{"compound": "BiB₃O₆", "space_group": "C2", "method": "G0W0 with spin-orbit coupling", "theoretical band gap [eV]": 5.83, "experiment": "band gap 4.55 eV (single crystal)"}
{"compound": "CuCdF4", "space_group": "I4/mcm", "method": "r²SCAN+U+rVV10", "net magnetic moment [μB per atom]": 0.00}
{"compound": "Ti₇TaC₈", "space_group": "Fm-3m", "method": "DFT (r2SCAN)", "bulk modulus [GPa]": 274}
{"compound": "Ni₆InTe₂", "space_group": "I4mm", "method": "DFT (r2SCAN)", "bulk modulus [GPa]": 119}
{"compound": "KCuTe", "space_group": "P6₃/mmc", "method": "r²SCAN+rVV10", "volume [Å³ per atom]": 28.0, "experiment": "volume 28.57 Å³/atom (diffraction)"}
{"compound": "Pt₅Cu₂Si", "space_group": "Pbam", "method": "DFT (r2SCAN)", "shear modulus [GPa]": 56, "Young's modulus [GPa]": 157}
{"compound": "Cs₂Au₃Sn₂", "space_group": "P2₁/c", "method": "DFT (r2SCAN)", "shear modulus [GPa]": 8, "Young's modulus [GPa]": 22}
{"compound": "pyrochlore Nd₂Sn₂O₇", "method": "DFT (r2SCAN)", "formation energy [eV per atom]": -2.79, "experiment": "formation enthalpy -3061 kJ/mol (drop solution calorimetry with the oxides' enthalpies)"}